{"compound": "trigonal Sn2ZrS3Te3", "space_group": "#156", "system": "+1.6% uniaxial strain along [11-20], other dimensions held", "method": "HSE06 hybrid DFT", "calculated band gap [eV]": 0.00}
{"compound": "Ni", "system": "+1% biaxial strain in the (110) plane", "method": "OFR2", "calculated band gap [eV]": 0.00, "expt.": "unstrained Ni (Fm-3m): band gap 0 eV (a metal, no gap)"}
{"compound": "monoclinic Y5ScSb6", "space_group": "#12", "system": "+1.5% biaxial strain in the (001) plane", "method": "HLE17", "calculated band gap [eV]": 0.00}
{"compound": "trigonal In5Ga3Te4Se4", "space_group": "#156", "method": "B1WC", "calculated band gap [eV]": 0.70}
{"compound": "tetragonal LaZrN2", "space_group": "#123", "method": "r2SCAN meta-GGA", "calculated band gap [eV]": 0.00}
{"compound": "cubic MgPtNiIn", "space_group": "#216", "system": "at 8 GPa", "method": "HSEsol", "calculated band gap [eV]": 0.00}
{"compound": "triclinic C12H10N2Te2", "space_group": "#1", "method": "DFT-LDA", "calculated band gap [eV]": 1.55}
{"compound": "rhombohedral Ga2AlB2P5", "space_group": "#160", "method": "r2SCAN meta-GGA", "calculated band gap [eV]": 0.96}
{"compound": "hexagonal Hf3Pd2Al3", "space_group": "#189", "system": "-3% uniaxial strain along [1-100]", "method": "HSE06 hybrid DFT", "calculated band gap [eV]": 0.00}
{"compound": "TiRu2MoN4", "space_group": "P-3m1", "method": "r2SCAN meta-GGA", "calculated band gap [eV]": 0.00}
{"compound": "cubic ordered Cd0.25Hg0.75S", "space_group": "#215", "system": "+3% biaxial strain in the (110) plane, other dimensions held", "method": "TM", "calculated band gap [eV]": 0.00}
{"compound": "Rb2CdPbTe4", "space_group": "I-42m", "system": "on the lattice of Rb2CdGeTe4", "method": "HSE06 hybrid DFT", "calculated band gap [eV]": 0.79}
{"compound": "tetragonal CaCuTe2", "space_group": "#123", "system": "on the lattice of CaAgTe2", "method": "r2SCAN meta-GGA", "calculated band gap [eV]": 0.00}
{"compound": "tetragonal GdLa2O4Cl", "space_group": "#123", "method": "HSE12s", "calculated band gap [eV]": 3.77}
{"compound": "C20H10N2", "space_group": "P-1", "system": "at 3 GPa", "method": "DD-RSH-CAM", "calculated band gap [eV]": 1.73}
{"compound": "WC-type NbN", "space_group": "#187", "method": "MS2", "calculated band gap [eV]": 0.00, "expt.": "NbN (δ, cubic, Fm-3m): band gap 0 eV (a metal, no gap)"}
{"compound": "L21 TiFe2Al", "method": "GAM", "remark": "doubtful", "calculated band gap [eV]": 0.00}
{"compound": "Hg3Cd2S5", "space_group": "R3m", "system": "on the lattice of Pb3Cd2S5", "method": "EV93", "calculated band gap [eV]": 0.21}
{"compound": "trigonal Ag2InGaO4", "space_group": "#149", "method": "r2SCAN meta-GGA", "calculated band gap [eV]": 0.87}
{"compound": "NbWMoSe6", "space_group": "Cm", "system": "at 1 GPa", "method": "HSE06+D3(BJ)", "calculated band gap [eV]": 0.00}
{"compound": "tetragonal Li2ZnGeS4", "space_group": "#121", "method": "HSE06 hybrid DFT", "calculated band gap [eV]": 3.45, "expt.": "Li2ZnGeS4 (α, orthorhombic): band gap 4.07 eV"}
{"compound": "tetragonal InBi", "space_group": "#129", "system": "+2.4% biaxial strain in the (110) plane", "method": "WC", "calculated band gap [eV]": 0.00}
{"compound": "CdPb5O6", "system": "sheet, on the lattice of CdSn5O6", "method": "DFT-LDA", "calculated band gap [eV]": 2.20}
{"compound": "RhPt3Cu2Al3", "space_group": "Pmm2", "method": "r2SCAN meta-GGA", "calculated band gap [eV]": 0.00}